Compound & Symmetry & Case & Functional & Remark & Result & experiment \\
\hline
GaInY$_{2}$N$_{4}$ & Amm2, #38 & - & mBEEF & - & enthalpy of formation -0.89 eV per atom & - \\
NbTaO$_{2}$I$_{4}$ & Cm, #8 & - & MACE-MPA-0+D3(BJ) (machine-learned potential) & - & enthalpy of formation -1.59 eV per atom & - \\
Sc4HfTiIn6 & I4/mmm & - & DFT (PBEsol) & - & enthalpy of formation -0.40 eV per atom & - \\
TlNaRb$_{2}$I$_{4}$ & P2/m, #10 & - & SevenNet-0+D3(BJ) (machine-learned potential) & - & G$_{Hill}$ 5.48 GPa; E$_{Hill}$ 14.45 GPa; Hill-averaged Poisson ratio 0.317; polycrystalline longitudinal sound velocity 2.165 km s⁻¹; transverse wave speed c$_{T}$ in a polycrystalline solid 1.120 km s⁻¹; Debye characteristic temperature from elastic data 106.5 K & - \\
SnGe$_{2}$SiO$_{8}$ & Cmmm, #65 & - & DFT (LDA) & - & average electron effective mass 0.28 m_0 & - \\
Ca2P2O7 & C2/m & - & TPSS & - & average electron effective mass 0.52 m_0 & - \\
Zn$_{2}$AgHf & F$\bar{4}$3m, #216 & - & hybrid DFT (HSE06) & - & V/N 16.9 A^3/atom & - \\
GeSi$_{2}$ & Imm2, #44 & - & DFT (LDA) & - & calculated minimum direct band gap 0.956 eV & - \\
TiHfBS & P$\bar{3}$m1, #164 & - & MACE-MPA-0 (machine-learned potential) & without LO-TO splitting & highest Γ-point phonon frequency 488 1/cm & - \\
HfZrN$_{2}$ & Pmma, #51 & - & DFT (r2SCAN) & - & intrinsic resistivity at 300 K 18.6 micro-ohm cm & - \\
Zn2Sn2As3Sb & C2 & -2.4% biaxial strain in the (001) plane & DFT (PBEsol) & without LO-TO splitting & highest Γ-point phonon frequency 243 1/cm & - \\
InCdCrF$_{6}$ & P312, #149 & - & hybrid DFT (HSE06) & without LO-TO splitting & highest Γ-point phonon frequency 510 1/cm & - \\
CsYMgSe3 & Cmcm & - & PET-OMAD-S (machine-learned potential) & - & enthalpy of formation -1.59 eV per atom & - \\
CaHAs & Pnma & - & TASK & - & calculated electronic band gap 1.44 eV & - \\
PbCaK$_{2}$Br$_{6}$ & R3, #146 & - & LC-ωPBE+SOC & - & compression modulus 20 GPa & - \\
GaLi$_{5}$O$_{4}$ & P2/m, #10 & - & hybrid DFT (HSE06) & - & enthalpy of formation -1.95 eV per atom & - \\
Hf$_{3}$SeS$_{2}$ & Cmcm, #63 & - & PET-MAD-S 1.6 (machine-learned potential) & - & transverse wave speed c$_{T}$ in a polycrystalline solid 3.019 km s⁻¹; Debye characteristic temperature from elastic data 382.4 K & - \\
GaSbSeTe$_{2}$ & C2/m, #12 & - & HLE17 & - & calculated electronic band gap 0.50 eV & - \\
TlSe-type InKS$_{2}$ & - & - & optB88-vdW & - & V/N 25.8 A^3/atom & InKS2 (C2/c): volume = 27.91 Å³/atom (diffraction) \\
AlB$_{3}$As$_{4}$ & R3m, #160 & at 10 GPa & DFT (PBEsol) & - & V/N 14.4 A^3/atom & - \\
Cu$_{6}$Zn$_{2}$MgBa$_{3}$ & C2/m, #12 & - & DFT (PBEsol) & - & V/N 22.3 A^3/atom & - \\
PdNi$_{3}$Fe$_{2}$ & P4/mmm, #123 & - & DFT (PBEsol) & - & density of states within about 0.2 eV of the Fermi energy 0.913 states/eV per atom; degree of spin polarisation around E$_{F}$ -54.34 %; G$_{Hill}$ 91.46 GPa; E$_{Hill}$ 240.0 GPa; elastic stiffness constant C$_{11}$ 374.1 GPa; elastic stiffness constant C$_{12}$ 91.43 GPa & - \\
HfTi3Mo2Pt2 & I4mm & -1.2% biaxial strain in the (110) plane & PET-OMat-S (machine-learned potential) & - & elastic strain energy 3.347 meV/atom; average in-plane stress (tensile positive) -2.702 GPa & - \\
Fe$_{2}$Ir$_{2}$CaSrSi$_{4}$ & C222, #21 & on the lattice of SrCaIr2Fe2Ge4 & DFT (r2SCAN) & - & frequency of the lowest Γ-point optical mode (negative values denote imaginary frequencies) 99.51 1/cm & - \\